Calculated properties

According to DFT (PBEsol), gamma-trilithium phosphate (-1% biaxial strain in the (001) plane) has a strain energy per atom of 1.286 meV atom⁻¹ and a direction-averaged in-plane stress σ$_{ip}$ (positive for tension) of -1.675 GPa.
According to DFT (LDA), AlN (aluminium nitride) [P6$_{3}$/mmc, No. 194] has an average volume per atom of 14.3 Å³ per atom. Experimentally, AlN (P63mc) has a volume of 10.43 Å³/atom (diffraction).
At the PET-OMat-S (machine-learned potential) level, Mg$_{2}$Cu$_{4}$S$_{3}$Te$_{3}$ [P3m1, No. 156] shows an average volume per atom of 23.3 Å³ per atom.
At the DFT (PBEsol) level, MgZn$_{2}$O$_{3}$ [Cm, No. 8] shows a density of 4.742 g/cc, an average nearest-neighbor distance ⟨d$_{NN}$⟩ of 1.969 Å, a unit-cell parameter a of 16.74 Å, a b of 3.235 Å, a cell length c of 5.565 Å and a lattice parameter β (conventional cell) of 109.3 °.
According to SevenNet-0 (machine-learned potential), TiVO$_{4}$ [Cmmm, No. 65] has a total energy with respect to the Pmn21 structure of 0.55 meV atom⁻¹.
At the PBE+D3(BJ) level, Zn$_{6}$S$_{2}$Se$_{3}$Te [Cm, No. 8] (-3.6% uniaxial strain along [010], other dimensions held) shows a conduction-band effective mass of 0.12 mₑ.
According to PET-OMAD-S (machine-learned potential), HfMoCO [P3m1] has a single-crystal elastic constant C44 of 49.79 GPa, a ν$_{H}$ of 0.335, a polycrystalline P-wave velocity of 5.654 km s⁻¹, a polycrystalline transverse sound velocity of 2.819 km s⁻¹ and a θ$_{D}$ from the mean sound velocity of 421.6 K.
According to DFT (PBE), tetragonal perovskite barium titanium oxide (+0.8% uniaxial strain along [001]) has a calculated minimum direct band gap of 2.372 eV. When unstrained BaTiO3 (tetragonal, P4mm) is measured, the smallest direct gap is 3.05 eV (single crystal, 298 K, from k^2 extrapolation, optical absorption edge).
According to GLLB-SC, NaLiNb$_{2}$O$_{6}$ [R3, No. 146] (-3.6% biaxial strain in the (0001) plane) has a calculated band gap of 5.67 eV.
According to optB86b-vdW, TaWC2 [P4/mmm] has a near-Fermi-level density of states (DOS, window half-width ≈ 0.2 eV) of 0.406 states/eV per atom and an avg. Fermi velocity v$_{F}$ of 8.207 10⁵ m/s.
According to DFT (PBE), a 2D sheet of PbO (lead monoxide) (+1.5% biaxial strain in its plane) has a conduction band minimum below the vacuum level of 2.12 eV.
At the DFT (PBE) level, ZrNbHf2Si4 [Pmmm] shows a near-Fermi-level density of states (DOS, window half-width ≈ 0.2 eV) of 0.493 states/eV per atom.